compound  symmetry  system  experiment  theory  remark  volume [Å³ per atom]
InGe₂  I4/mmm  -  -  DFT-LDA  -  20.4
YCo₃  R3̄m  -  volume 14.77 Å³/atom (diffraction)  DFT (PBEsol)  -  13.8
UPt2  Cmcm  -  volume 18.61 Å³/atom (diffraction)  optPBE-vdW  doubtful  19.8
BaBiSe₂F  P4/nmm  uniaxial strain ε = +0.5% along [110]  -  HSE06 hybrid DFT  -  27.2
LiBa₄TaNb₂O₁₂  I4/mmm  -  -  r2SCAN meta-GGA  -  13.9
SrCu₂GeS₄  I4̄2m  -  SrCu2GeS4 (P32): volume 20.81 Å³/atom (diffraction)  TM  -  19.7
CaGeCl₄  C2/m  -  -  rev-vdW-DF2  -  26.5
CrFeSi₂  Fm3̄m  -  -  PET-OMat-S (machine-learned potential)  -  11.3
Y2Si2O7  P21/m  +2% biaxial strain in the (001) plane  unstrained Y2Si2O7 (P21/m): volume 12.79 Å³/atom (diffraction)  PET-OMat-S+D3(BJ) (machine-learned potential)  -  13.2
Zr₂PtIr₃Si₄  P4̄m2  -  -  HISS+SOC  -  15.4
LiMgPtAs  F4̄3m  -  -  rMS-RPBEl  -  15.4
Mg₂SnZnO₄  P2/m  -  -  HSE06 hybrid DFT  -  11.4